Computed values

MACE-MPA-0 (machine-learned potential) gives thoreaulite (SnTa2O6) a volume of 13 Å³/atom. As measured, SnTa2O6 (Cc) has a volume of 12.85 Å³/atom (diffraction).
GAM predicts that ordered Hg0.5Zn0.5SnSb2 (space group I-4, no. 82) has a shear modulus (Hill average) of 17.88 GPa, a Young's modulus (Hill average) of 44.92 GPa, an elastic constant C11 of 47.25 GPa, an elastic constant C12 of 21.99 GPa, an elastic constant C13 of 22.51 GPa and an elastic constant C33 of 47.67 GPa.
PBEsol predicts that Cd2Pt3Si (space group R-3m, no. 166) has a bulk modulus of 180 GPa.
HSE06 gives Cu2HgPbS4 (space group I-42m, no. 121) (biaxial ε∥ = +1%, (001) plane) a calculated band gap of 0.0 eV.
PBEsol predicts that Rb2PbCl6 (space group P-3m1) has a volume of 30 Å³/atom. Experiment gives Rb2PbCl6 (Fm-3m) a volume of 29.43 Å³/atom (diffraction).
vdW-DF3-opt1 gives GaSeI (space group C2/m, no. 12) a formation energy of -0.7 eV/atom.
r2SCAN predicts that ordered Ta0.6Nb0.4 (space group I4/mmm, no. 139) has a phonon-limited resistivity at 300 K of 18 μΩ cm.
GFN1-xTB (tight binding) gives GaAl2P2As (space group P3m1, no. 156) a volume of 22 Å³/atom.
r2SCAN predicts that Pd2CuGa (space group P4/mmm, no. 123) has a formation energy of -0.5 eV/atom.
PBEsol gives V3PdN (space group Pm-3m) a density of states within about 0.2 eV of the Fermi level of 0.953 states/eV per atom, a shear modulus (Hill average) of 115.7 GPa, a Young's modulus (Hill average) of 301.1 GPa, an elastic constant C11 of 437.0 GPa, an elastic constant C12 of 160.3 GPa and an elastic constant C44 of 102.6 GPa.
PBEsol+DMFT gives NbRu2Fe (space group I4/mmm, no. 139) a largest lasting moment of a d shell in the paramagnet of 2.829 μB and a largest instantaneous moment of a d shell of 2.995 μB.
rVV10 predicts that ordered W0.75Mo0.25S1.25Se0.75 (space group P3m1, no. 156) (uniaxial strain ε = +0.8% along [11-20]) has an energy relative to the unstrained cell of 0.723 meV/atom and a uniaxial stress, positive in tension of 1.462 GPa.